Simulation summary

Ta2Se3S (P3m1) was studied in PBE+D3(BJ), where its atomic volume equals 20.4 Å³ per atom.
Measurements on SrTiO3 (Pm-3m) find a volume of 11.85 Å³/atom (diffraction). Within WC, cubic perovskite SrTiO3 is found to have an atomic volume of 11.8 Å³ per atom.
Within GGA-PBE, Sr4PtAu3As4 (P6_3/mmc) is found to have an atomic volume of 25.1 Å³ per atom.
SnPtSe4 (P2/m) was studied in rVV10, where its atomic volume equals 24.2 Å³ per atom.
PtPd3Si3Ge (Cc) was studied in PET-OMat-S (machine-learned potential), where its atomic volume equals 15.5 Å³ per atom.
HfSnWGeO8 (Imm2) was studied in GGA-PBEsol, where its atomic volume equals 11.8 Å³ per atom.
PtNiSi2 (Pmn2_1) was studied in MACE-MPA-0 (machine-learned potential), where its atomic volume equals 13.8 Å³ per atom.
Within bond-order (force field), ordered Zn0.5Cd0.5Te (I-42d) is found to have an atomic volume of 30.5 Å³ per atom.
Within PET-OMat-S (machine-learned potential), InSe (I4/mcm) is found to have an atomic volume of 28.9 Å³ per atom.
ordered Si0.75Ge0.25C (P-43m) was studied in LDA, where its atomic volume equals 10.5 Å³ per atom.
InBP2 (R3m) was studied in PET-MAD-S 1.6 (machine-learned potential), where its atomic volume equals 18.2 Å³ per atom.
W3Cr2MoN6 (R3) was studied in r²SCAN, where its atomic volume equals 9.5 Å³ per atom.
Al3GaSb3As (R3m) was studied in PET-OMAD-S (machine-learned potential), where its atomic volume equals 27.4 Å³ per atom.
Experiment gives FeCl2 (R-3m) a volume of 21.91 Å³/atom (diffraction). Within rev-vdW-DF2, 1T-FeCl2 (P-3m1) is found to have an atomic volume of 20.3 Å³ per atom.
Within GGA-PBEsol, LaBr2Cl (Pm) is found to have an atomic volume of 28.7 Å³ per atom.
PdAuSn8 (C222) was studied in PET-OMat-S (machine-learned potential), where its atomic volume equals 25.7 Å³ per atom.
Within PBE+D3(BJ), ordered AlTe0.5Se0.5 (R3m) is found to have an atomic volume of 27.4 Å³ per atom.
Experimentally, AlRu (Pm-3m) has a volume of 13.39 Å³/atom (diffraction). AlRu (R-3m) was studied in r²SCAN, where its atomic volume equals 13.3 Å³ per atom.
Within GGA-PBEsol, LaPt2Si2 (P4/nmm) is found to have an atomic volume of 17.9 Å³ per atom.
Within SevenNet-l3i5 (machine-learned potential), BaSrHfZrO6 (P2/m) is found to have an atomic volume of 14.7 Å³ per atom.
Experimentally, AgAlTe2 (I-42d) has a volume of 29.31 Å³/atom (diffraction). AgAlTe2 (I-42d) was studied in PET-MAD-S 1.6+D3(BJ) (machine-learned potential), where its atomic volume equals 30.1 Å³ per atom.
Experimentally, GeO2 (P42/mnm) has a volume of 9.26 Å³/atom (diffraction). Within GGA-PBEsol, rutile GeO2 (P4_2/mnm) is found to have an atomic volume of 9.4 Å³ per atom.
When HfO2 (P21/c) is measured, the volume is 11.53 Å³/atom (diffraction). Within GGA-PBE, anatase HfO2 (I4_1/amd) is found to have an atomic volume of 14.2 Å³ per atom.
Measurements on SbO2 (C2/c) find a volume of 12.66 Å³/atom (diffraction). Within PBEsol+D3(BJ), β-SbO2 is found to have an atomic volume of 12.5 Å³ per atom.